## VW3 (I4/mmm)
HSE06 results
volume: 15.1 Å³/atom

## ReCrB2 (Amm2)
r2SCAN results
volume: 9.1 Å³/atom

## LaPdCuZn (R3m), biaxially strained by -3.6% in the (11$\bar{2}$0) plane
r2SCAN+D3(BJ)-ATM+SOC results
volume: 19.0 Å³/atom

## MgCd2ZnTe4 (R3m)
SevenNet-0 (machine-learned potential) results
volume: 34.2 Å³/atom

## Cs2NbOF5 (I4mm)
PBEsol results
volume: 21.4 Å³/atom

## BaPdInSn (R3m)
AM05 results
volume: 28.6 Å³/atom

## BeO (P4$_2$/mnm), biaxially strained by +4.5% in the (110) plane
r2SCAN+D3(BJ) results
volume: 7.5 Å³/atom
measured: unstrained BeO (P42/mnm): volume = 6.97 Å³/atom (diffraction)

## delta′-NbN (P63/mmc)
PET-OMat-S (machine-learned potential) results
volume: 10.9 Å³/atom
measured: volume = 10.55 Å³/atom (diffraction)

## Pb$_2$TiS$_3$Se$_3$ (P3m1)
rVV10 results
volume: 24.7 Å³/atom

## HfNiP (P$\bar{6}$m2)
r2SCAN results
volume: 14.3 Å³/atom

## CrVO4-type AlPO$_4$
HSE06 results
volume: 9.7 Å³/atom
measured: AlPO4 (P3221): volume = 12.88 Å³/atom (298 K, diffraction)

## Mg2PbGeN4 (Pmn2_1, #31)
LDA results
volume: 13.2 Å³/atom

## Mo$_3$Al$_5$ (Fmm2)
HSEsol results
volume: 15.0 Å³/atom

## stannite Cu$_2$CdGeTe$_4$
ωB97X results
volume: 29.2 Å³/atom

## Bi$_2$CuO$_4$ (P4/ncc)
HSE06 results
remark: not the ground state
volume: 15.3 Å³/atom
measured: volume = 14.90 Å³/atom (diffraction)

## RbCdYBr$_3$Cl$_3$ (P1)
PBEsol results
volume: 34.3 Å³/atom

## HfTi$_2$C$_2$ (R$\bar{3}$m)
PBEsol results
volume: 12.8 Å³/atom

## ordered Al$_{0.5}$In$_{0.5}$P$_{0.25}$As$_{0.25}$Sb$_{0.5}$ (Cm)
MACE-MPA-0 (machine-learned potential) results
volume: 28.5 Å³/atom

## Ti$_2$CuAl$_3$ (R$\bar{3}$m), biaxially strained by +2.25% in the (11$\bar{2}$0) plane
r2SCAN+D3(BJ) results
volume: 15.4 Å³/atom

## B2 RuSi, -2.4% axial strain in the [111] direction
PBEsol results
volume: 12.2 Å³/atom

## Hg2SnPbP4 (I-4)
HSE06 results
volume: 26.1 Å³/atom

## PbO$_2$ (Pnnm), P = 3 GPa
MACE-MPA-0 (machine-learned potential) results
remark: doubtful
volume: 14.5 Å³/atom
measured: PbO2 (P42/mnm) at ambient pressure: volume = 13.88 Å³/atom (diffraction)

## ordered MgAl$_{1.5}$In$_{1.5}$ (C222)
HSE12 results
volume: 21.0 Å³/atom

## TaV$_2$SiC$_4$ (P3m1), biaxially strained by +2% in the (10$\bar{1}$0) plane
PET-OMat-S (machine-learned potential) results
volume: 12.2 Å³/atom

## Ba$_2$InO$_3$F (P4/nmm)
HISS results
volume: 17.1 Å³/atom

## SrB$_2$C$_2$ (I4/mcm)
r2SCAN results
volume: 11.9 Å³/atom

## MoOBr$_4$ (P1)
HSE06+D3(BJ) results
volume: 25.4 Å³/atom

## ordered Ba$_2$Sb$_{0.5}$As$_{0.5}$ (P4/mmm)
PBEsol results
volume: 41.2 Å³/atom

## CdI2-type HfS$_2$
rev-vdW-DF2 results
volume: 22.2 Å³/atom

## ordered In$_{0.5}$GaAl$_{0.5}$O$_3$ (R$\bar{3}$)
PET-OMat-S+D3(BJ) (machine-learned potential) results
volume: 10.7 Å³/atom

## PtZnSi (P4/nmm)
r2SCAN results
volume: 16.5 Å³/atom

## BaMgOPo (P63mc)
r2SCAN+rVV10 results
volume: 28.1 Å³/atom